Computed values

- MoSi2-type Au2Al, uniaxial [110] strain of +1.6%: HSE06 volume 16.5 Å³ per atom
- orthorhombic FeB2 (space group Pmmn): HSEsol volume 7.3 Å³ per atom [experimental value: FeB2 (P6/mmm): volume = 8.12 Å³/atom (diffraction)]
- Ti2GaB6 (space group R-3m): WC volume 8.7 Å³ per atom
- rhombohedral ordered NbGa0.5Al1.5 (space group R-3m): PBEsol volume 15.4 Å³ per atom
- rhombohedral ordered In1.5Al0.5Se3 (space group R3), under biaxial strain of -0.75% in the (0001) plane: r2SCAN+SOC volume 24.2 Å³ per atom
- tetragonal BeHg4Te5 (space group I-4): mBEEF volume 31.7 Å³ per atom
- monoclinic NbRh (space group P2/m): optPBE-vdW volume 16.0 Å³ per atom [experimental value: NbRh (P4/mmm): volume = 15.38 Å³/atom (diffraction)]
- tetragonal Sc3LiAl2 (space group P4/mmm): r2SCAN volume 20.0 Å³ per atom
- monoclinic Rb2SiF2Cl4 (space group C2/m): r2SCAN+SOC volume 25.0 Å³ per atom
- tetragonal TaTiPd2 (space group P4mm): rev-vdW-DF2 volume 15.9 Å³ per atom
- monoclinic ZrWSn2S8 (space group C2/m): BEEF-vdW volume 24.4 Å³ per atom
- tetragonal TiRhAg2 (space group I4/mmm), at a pressure of 3 GPa: LDA volume 14.6 Å³ per atom